Ba3SSe2 (space group P-3m1) (+1% biaxial strain in the (11-20) plane) was studied in HSE06, where its cell volume per atom equals 35.6 Å³/atom.

Within PBEsol, Mn6Fe3Co2Ni (space group Cm) (Cm order with 67% unlike pairs) is found to have a cell volume per atom of 10.1 Å³/atom.

Rb3RhH6 (space group Fm-3m) (at 6 GPa) was studied in PET-MAD-S 1.6 (machine-learned potential), where its cell volume per atom equals 13.9 Å³/atom.

Within r2SCAN, K2MgCoH6 (space group P-3m1) (at 7.5 GPa) is found to have a cell volume per atom of 11.1 Å³/atom.

Within r2SCAN, Au4InSn2Sb (space group Pmm2) is found to have a cell volume per atom of 22.0 Å³/atom.

Mg4SSe2Te (space group C2) was studied in PBEsol, where its cell volume per atom equals 26.8 Å³/atom.

ordered Hg0.5Zn0.5Se (space group Cm) was studied in Stillinger-Weber (force field), where its cell volume per atom equals 25.3 Å³/atom.

hexagonal zirconium(II) oxide (space group P-62m) (at 20 GPa) was studied in TPSS, where its cell volume per atom equals 11.9 Å³/atom. In experiments on ZrO (Fm-3m) at ambient pressure, the volume is 12.33 Å³/atom (diffraction).

fcc gold (+1.2% uniaxial strain along [110]) was studied in r2SCAN+D3(BJ), where its cell volume per atom equals 17.2 Å³/atom. Experimentally, unstrained Au (Fm-3m) has a volume of 16.88 Å³/atom (293 K, diffraction).

HfTi3MoTe10 (space group P3m1) was studied in rev-vdW-DF2, where its cell volume per atom equals 26.6 Å³/atom.

C11b Cr2Al (space group I4/mmm) (-2% uniaxial strain along [100]) was studied in r2SCAN+rVV10, where its cell volume per atom equals 12.2 Å³/atom.

Within EAM (force field), W2Mo (space group Cmcm) is found to have a cell volume per atom of 15.9 Å³/atom.

ordered FeCl0.5I2.5 (space group Amm2) was studied in rev-vdW-DF2, where its cell volume per atom equals 31.1 Å³/atom.

Within r2SCAN, Zr2Al3 (space group Fdd2) is found to have a cell volume per atom of 18.6 Å³/atom.

Within PBEsol, RbBr (rubidium bromide) (space group R3m) is found to have a cell volume per atom of 40.1 Å³/atom. Experimentally, RbBr (Fm-3m) has a volume of 40.65 Å³/atom (diffraction).

Within PET-OMat-S (machine-learned potential), K2Al3 (space group I4/mmm) is found to have a cell volume per atom of 30.6 Å³/atom.

Ba4GeTeIBr (space group Imma) (Imma order with 50% unlike pairs) was studied in r2SCAN, where its cell volume per atom equals 43.0 Å³/atom.

Within r2SCAN, RuCo3Al4 (space group P4/mmm) is found to have a cell volume per atom of 11.8 Å³/atom.

C18H12N4 (space group P-1) (at 1.5 GPa) was studied in r2SCAN+D3(BJ)-ATM, where its cell volume per atom equals 9.6 Å³/atom. In the lab, C18H12N4 (P-1) at ambient pressure shows a volume of 11.19 Å³/atom (295 K, diffraction).

Within HSE06, NaNbS2 (space group P-6m2) is found to have a cell volume per atom of 17.7 Å³/atom. In experiments on NaNbS2 (P63/mmc), the volume is 17.81 Å³/atom (diffraction).

Within LDA, Ba2SrCdTe4 (space group P2/m) is found to have a cell volume per atom of 35.6 Å³/atom.

L12 TiCo3 (space group Pm-3m) (+3% biaxial strain in the (110) plane) was studied in PBEsol, where its cell volume per atom equals 11.7 Å³/atom. Measurements on unstrained TiCo3 (Pm-3m) find a volume of 11.38 Å³/atom (diffraction).

Within PBEsol, Ni2Cu4Al9 (space group P-3m1) (at 5 GPa) is found to have a cell volume per atom of 13.7 Å³/atom.

Fr2AsOF5 (space group I4mm) (at 4.5 GPa) was studied in r2SCAN+D3(BJ), where its cell volume per atom equals 18.3 Å³/atom.